Computed values

| Formula | Symmetry | Case | lab value | Functional | Result |
|---|---|---|---|---|---|
| La2O12W3 | #15 | - | bulk modulus 63.4 GPa (powder, diamond-anvil-cell XRD to 6 GPa) | r2SCAN | bulk modulus 63 GPa |
| LaFeTeO6 | P-31c | - | - | HSE06 | computed least direct gap 3.85 eV |
| SSiTe | #14 | Rh_i defect | - | the study of a defect (r2SCAN+rVV10, against HSE06's band edges) | defect's formation energy in mid-gap, under the growth that favours it 2.17 eV; interstitial's formation energy in mid-gap, from its element 0.69 eV |
| SrSi2-type BaSi2 | - | - | BaSi2 (Pnma): formation enthalpy -36.6 kcal/mol (298 K) | r2SCAN | energy of formation -0.43 eV/atom |
| CsCl-type RuSi | - | - | - | RPA on RPBE's orbitals, for r2SCAN+rVV10's lowest face | surface energy by the RPA 1.99 J/m² |
| B2Ir3Sm (20-21) surface | #191 | - | - | r2SCAN | surface energy 1.96 J/m2 |
| La2NiP | Cmcm | - | - | r2SCAN | bulk modulus 57 GPa |
| OY | #166 | neutral Vac_O defect | - | r2SCAN | change of the net moment by a vacancy 0.00 μB |
| CoP2 | #14 | - | band gap 0.34 eV (powder, temperature dependence of resistivity) | r2SCAN | computed least direct gap 0.58 eV |
| SeTe4Zn5 | #82 | - | - | r2SCAN+rVV10 | energy of formation -0.58 eV/atom |
| AlAsSZn | #31 | - | - | HSE06 | computed least direct gap 2.52 eV; computed band gap with spin-orbit coupling 2.48 eV; density 3.86 g/cm³; energy above competing phases 2 meV/atom |
| Se3Y2 | #70 | - | - | r2SCAN | electronic permittivity by r2SCAN 6.21 |
| Y16AlSi31 | Fmm2 | - | - | r2SCAN | density 4.18 g/cm³; energy above competing phases 92 meV/atom; cohesive energy 5.02 eV/atom; states at Fermi level 0.55 per eV per atom |
| Pt3B2 | R-3c | - | - | r2SCAN | density 16.41 g/cm³; energy above competing phases 10 meV/atom; cohesive energy 6.13 eV/atom; states at Fermi level 0.13 per eV per atom |
| Hf8RuTe6 (012) surface | #59 | - | - | r2SCAN | surface energy 0.73 J/m2 |
| AuSb4Te7 | P-3m1 | - | - | r2SCAN+rVV10 | net moment 0.00 μB/atom |